PBEsol predicts that rhombohedral ordered Si1.5Ge1.5N4 in R-3m, No. 166 has a direction-averaged optical dielectric constant of 6.037, a n_avg (long-wavelength limit, mean over directions) of 2.457 and a double refraction (n_e − n_o) of 0.047.
PBE0+SOC gives orthorhombic Mg2S3TeZn2 in Amm2, No. 38 a lowest zone-center optical phonon frequency (negative if imaginary) of 53.89 cm^-1.
Experimentally, LaVO4 (monoclinic monazite, P21/c) has a band gap of 3.5 eV (powder). HSE03 gives tetragonal LaVO4 in I41/amd a computed band gap of 4.26 eV.
r2SCAN gives orthorhombic Al5Cu3 in Cmm2, No. 35 a volume per atom of 13.9 Å³/atom.
PBEsol gives rhombohedral AuInS2 in R-3m, No. 166 a lowest zone-center optical phonon frequency (negative if imaginary) of 63.16 cm^-1.
WC predicts that Ti2Rh2Co3Ni in Fmmm (-1.2% uniaxial strain along [001]) has a DOS near E_F (about ±0.2 eV) of 1.130 states/eV per atom.
HSE06 gives TiNH in F-43m (+4.5% shear strain between [001] and [110]) a mean NN distance of 1.933 Å, a shortest bond length from Ti to its first coordination sphere of 1.924 Å and a distance from Ti to its farthest first-shell neighbor of 2.171 Å.
PET-OMat-S (machine-learned potential) gives cubic Au4In3Sn in Im-3m, No. 229 (remark: without LO-TO splitting) a maximum zone-center phonon frequency (no LO-TO splitting) of 106 cm^-1.
SevenNet-l3i5 (machine-learned potential) predicts that cubic GaO (gallium monoxide) in F-43m, No. 216 has a ΔE_f of -0.97 eV/atom.
optB88-vdW predicts that HgZn3S2Te2 in R3m (remark: doubtful: it includes the strain energy of another functional's geometry) has a ΔE_f of -0.48 eV/atom.
BEEF-vdW gives orthorhombic Au4Pt2Rh3 in Fmm2, No. 42 a spin polarisation in the vicinity of the Fermi level of -24.23 %, a largest on-site spin moment of 0.812 Bohr magnetons and a mixing energy relative to Pt5Au4 and Rh5Au4 in the I4/mmm structure of -0.029 meV atom⁻¹.
PET-MAD-S 1.6 (machine-learned potential) predicts that monoclinic Nb5W in C2/m, No. 12 has a K_0 of 121 GPa.